Simulation summary

At the r2SCAN+D3(BJ)-ATM level, AuCaBi in F-43m shows an average DOS within approximately ±0.4 eV of the Fermi level of 0.113 states/eV per atom.
Experimentally, Al0.75Ga0.25N (alloy, wurtzite, P63mc) has a band gap of 5.25 eV (film, 300 K, deep-UV photoluminescence). According to r2SCAN, GaAl$_{3}$N$_{4}$ in #166 (+0.75% [1$\bar{1}$00] uniaxial strain) has a calculated smallest valence-to-conduction band gap at the same k-point of 4.551 eV.